Formula; Space group; System; Method; Remark; ω_max(Γ) [cm^-1]; experimental value
α-quartz silicon(IV) oxide; -; ε_biax = +2% in the (0001) plane, all other strains zero; BKS (force field); without LO-TO splitting; 1227; unstrained SiO2 (P3221): highest zone-centre phonon 1157 cm⁻¹ (1.5 K, infrared reflectivity fit)
rutile SnO2; P42/mnm; +2% uniaxial strain along [001], other dimensions held; rigid-ion Morse (force field); without LO-TO splitting; 838; unstrained SnO2 (rutile, P42/mnm): highest zone-centre phonon 777 cm⁻¹ (single crystal, B2g mode)
B2 TaMo; -; -; DFT (PBE); without LO-TO splitting; 221; -
CaF2-type nickel disilicide; -; -; DFT (PBE); without LO-TO splitting; 313; -
H2CdO2; P-3m1; -; PET-OMAD-S+D3(BJ) (machine-learned potential); without LO-TO splitting; 3636; highest zone-centre phonon 3607 cm⁻¹ (powder, infrared absorption)
Ti₂PtCo; P4/mmm; -; PET-OMat-S (machine-learned potential); without LO-TO splitting; 311; -
alpha-zirconium; -; -; DFT (PBEsol); without LO-TO splitting; 157; -
ZrTaNbN₃; Imm2; -; PET-OMat-S (machine-learned potential); without LO-TO splitting; 560; -
ReO3-type tungstia; -; +1.5% [111] uniaxial strain; PET-MAD-S 1.6 (machine-learned potential); without LO-TO splitting; 565; -
La3Ge2N3O4; Immm; -; MACE-MPA-0 (machine-learned potential); without LO-TO splitting; 768; -
B1 chromium(III) nitride; -; -; SCAN; "not the ground state; doubtful; without LO-TO splitting"; 201; CrN (Fm-3m): highest zone-centre phonon 403 cm⁻¹ (film, 300 K, far-infrared ellipsometry)
RuGe; Pm-3m; +1.2% [001] uniaxial strain; PET-OMat-S (machine-learned potential); without LO-TO splitting; 155; -
InS; -; sheet, +4.5% uniaxial strain along a shortest lattice vector; DFT (PBE); without LO-TO splitting; 267; -
SnGe₂S₃; Immm; -; WC; without LO-TO splitting; 225; -
1T-hafnium(IV) sulfide; -; applied [1-100]–[11-20] shear of +1.12%; PBE+D3(BJ); without LO-TO splitting; 333; unstrained HfS2 (1T, P-3m1): highest zone-centre phonon 337.4 cm⁻¹ (single crystal, 300 K, Raman scattering)
ordered Sn₀.₅Ge₀.₅O; P4/nmm; +0.75% isotropic strain within the (001) plane; rVV10; without LO-TO splitting; 499; -
ordered Al₀.₇₅Ga₀.₂₅As; P-43m; -0.75% isotropic strain within the (111) plane; DFT (PBEsol); without LO-TO splitting; 377; -
Mg₂GePBr₃; P4/mmm; -; PET-OMAD-S (machine-learned potential); without LO-TO splitting; 235; -
Co₃Ge₂Se₂; R-3m; -; PET-OMat-S (machine-learned potential); without LO-TO splitting; 365; -
TaWMoAl; F-43m; -; DFT (PBE); without LO-TO splitting; 309; -
TiTaRu₂; P4/mmm; under an applied pressure of 8 GPa; MACE-MPA-0 (machine-learned potential); without LO-TO splitting; 291; -
Ga3AsSb2; Imm2; on the lattice of In3AsSb2; PET-MAD-S 1.6 (machine-learned potential); without LO-TO splitting; 191; -
InGaZnO4; R3m; +2.4% biaxial strain in the (0001) plane, other dimensions held; PET-OMat-S (machine-learned potential); without LO-TO splitting; 568; -
ordered InP₀.₂As₀.₈; R3m; -; GFN1-xTB (tight binding); without LO-TO splitting; 337; -
β-copper monochloride; -; +2% [1-100] uniaxial strain; DFT (PBE); without LO-TO splitting; 244; unstrained CuCl (F-43m): highest zone-centre phonon 173 cm⁻¹ (single crystal, 80 K, Raman)
MoSe₂ (molybdenum(IV) selenide); -; two-dimensional structure, uniaxially strained by +0.5% along a shortest lattice vector; DFT (PBE); without LO-TO splitting; 344; -
antifluorite Mg2Sn; Fm-3m; -; PW91; without LO-TO splitting; 202; highest zone-centre phonon 221 cm⁻¹ (antifluorite, ceramic, 300 K, Raman spectroscopy)
TaAs (tantalum monoarsenide); I4₁md; -1.5% isotropic strain within the (001) plane; DFT-LDA; without LO-TO splitting; 273; TaAs (I41md): highest zone-centre phonon 261 cm⁻¹ (at room temperature, by polarised Raman scattering, on a single crystal)
Nb₃WNi₄Si₄; Pm; -; MACE-MPA-0 (machine-learned potential); without LO-TO splitting; 386; -
B2 NiZn; -; -3.6% axial strain along [001] at fixed cross-section; r2SCAN meta-GGA; without LO-TO splitting; 271; -
Th₃Al₂; P4/mbm; ε_biax = +3% in the (001) plane, all other strains zero; r2SCAN meta-GGA; without LO-TO splitting; 276; -
Ba₂SnNbO₆; P4/mmm; -; SevenNet-l3i5 (machine-learned potential); without LO-TO splitting; 541; -